Computed values

Within PET-OMat-S (machine-learned potential), In3Al2As4Sb in R3m is found to have a ΔEf of -0.2 eV per atom.
The (101) surface of BaMn2P2 in I4/mmm (3.6 Å film) was studied in DFT (r2SCAN), where its total magnetic moment per atom equals 1.4 μ_B/atom.
Within MACE-MPA-0 (machine-learned potential), Li4ZrPbO6 (lithium zirconium lead oxide) in C2 is found to have a G_Hill of 42.97 GPa, an aggregate Young's modulus Y (VRH) of 110.4 GPa, a Γ-point frequency of the computational cell's topmost phonon branch of 662.6 cm^-1, an E_mix (ref. Li2ZrO3 and Li2PbO3, both C2/c) of 21.55 meV/atom, an isotropic Poisson ratio (VRH) of 0.285 and a longitudinal wave speed cL in a polycrystal of 5.163 km s⁻¹.
Within DFT (LDA), MoSSe in Cm is found to have a calculated band gap of 0.8 eV. As measured, MoSSe (P3m1) has a band gap of 1.96 eV (film, 1 layer, 13 K, scanning tunnelling spectroscopy).
the γ-P3N5 (100) surface (5.2-Å-thick slab) was studied in DFT-PBEsol, where its calculated lowest direct band-gap energy E_dir equals 1.491 eV.
Within WC, a neutral N vacancy (next to 2 In and 2 Sc) in InSc2AlN4 (indium scandium aluminum nitride) in P-4m2 (32-atom simulation cell) (remark: doubtful) is found to have a net spin magnetization integrated over the cell of 0.491 Bohr magnetons and a largest local magnetic moment (spin contribution) of 0.079 Bohr magnetons.
A substitutional La impurity at the Mg site (site 2 of 3) in ordered Mg0.5Zn0.5O in Cm (1 of 6 replaced) was studied in PBEsol+D3(BJ), where its calculated widest gap in the density of states around EF equals 1.488 eV and its calculated E_LUMO − E_HOMO equals 0.000 eV. In experiments on Mg0.5Zn0.5O (alloy), the band gap is 4.5 eV (film, metastable solid solution).
Within PBE0@PBE, the 4H-SiC (10-10) surface in P6_3mc (H-capped slab of thickness 8.0 Å) is found to have a calculated band gap of 4.4 eV. When bulk SiC (4H polytype, P63mc) is measured, the band gap is 3.26 eV.
Within DFT-PBEsol, neutral antisite Ag on the Ge sublattice in Li2Ag4SnGe (lithium silver tin germanide) in R-3m (32-atom simulation cell) (remark: doubtful) is found to have a density of electronic states g(E) within roughly 0.4 eV on either side of the Fermi level of 0.222 states/eV per atom.
CdHgSTe in P3m1 was studied in PET-MAD-S 1.6 (machine-learned potential), where its volume per atom equals 30 A^3/atom.
N substituting for C in a sheet of C (1 in 32) was studied in DFT-PBE (remark: doubtful), where its electron work function equals 3.4 eV.
Within MACE-MPA-0 (machine-learned potential), a substitutional Bi impurity at the Se site (site 2 of 2) in KSbSe2 in P2/c (1 of 16 replaced) is found to have a substitutional energy of 1.7 eV.
A neutral Al vacancy (4-fold site) in Al4GeO8 in C2/m (pure-element reservoirs, 26-atom supercell) was studied in DFT-PBEsol, where its formation energy E_f equals 12.3 eV.
A substitutional Mn impurity at the Li site in ferroelectric LiNbO3 (dopant: Mn, 25%) was studied in DFT-PBE (remark: doubtful: the moment doesn't fit the electron count, so bands are partly filled on this k-mesh), where its net spin magnetization integrated over the cell equals 4.214 Bohr magnetons and its largest local magnetic moment (spin contribution) equals 3.935 Bohr magnetons.
Within DFT (r2SCAN), rutile-type SiO2 is found to have a volume per atom of 8 A^3/atom. In experiments on it, the volume is 7.75 Å³/atom (diffraction).
A substitutional Cd impurity at the Li site (next to 4 Bi and 4 Li) in cubic Li3Bi (1 of 24 replaced) was studied in DFT-PBEsol, where its cell length a equals 6.713 Å, its average distance from the dopant site to its 8 nearest neighbors equals 2.982 Å and its per-atom volume change ΔV/V0 equals 2.788 %.
Within DFT-PBEsol, a (0001)-oriented surface of Mn-Fe compound MnFe2 in P-3m1 (9.5-Å-thick slab) (remark: doubtful) is found to have a specific surface energy of 3.0 J/m².
Within optB88-vdW, a 2D form of Ti5AlI2 (titanium aluminum iodide) in I4/mmm (2-layer stack) is found to have a density of electronic states g(E) within roughly 0.2 eV on either side of the Fermi level of 1.029 states/eV per atom.
A substitutional As impurity at the Se site in MoReS3Se in P3m1 (1 of 4 replaced) was studied in MACE-MPA-0 (machine-learned potential) (remark: doubtful: it includes the strain energy of another functional's geometry), where its substitutional energy equals -0.3 eV.
Ag4Al3GaO8 (silver aluminum gallium oxide) in R-3m was studied in LAK (remark: doubtful: it includes the strain energy of another functional's geometry), where its E_mix (ref. AgGaO2 and AgAlO2, both R-3m) equals 5.886 meV/atom.
The (0001) surface of hcp Re in P63/mmc (11.1 Å film) was studied in DFT (r2SCAN) (remark: doubtful: it includes the strain energy of another functional's geometry), where its specific surface energy equals 2.8 J/m².
Within DFT (LDA), a 2D form of 3R-MoS2 (1-layer-thick film) is found to have a directionally averaged hole effective mass (harmonic mean) of 0.556 m0.
the alpha-Cr (001) surface (5.6-Å-thick slab) was studied in DFT (r2SCAN) (remark: doubtful), where its electron work function equals 4.0 eV. Experiment gives Cr (Im-3m) a work function of 4.5 eV (in vacuum).
Cs2TlInI4 in P2/m was studied in DFT-PBEsol (remark: doubtful: it includes the strain energy of another functional's geometry), where its E_mix (ref. CsTlI2 and CsInI2, both P-3m1) equals 0.093 meV/atom.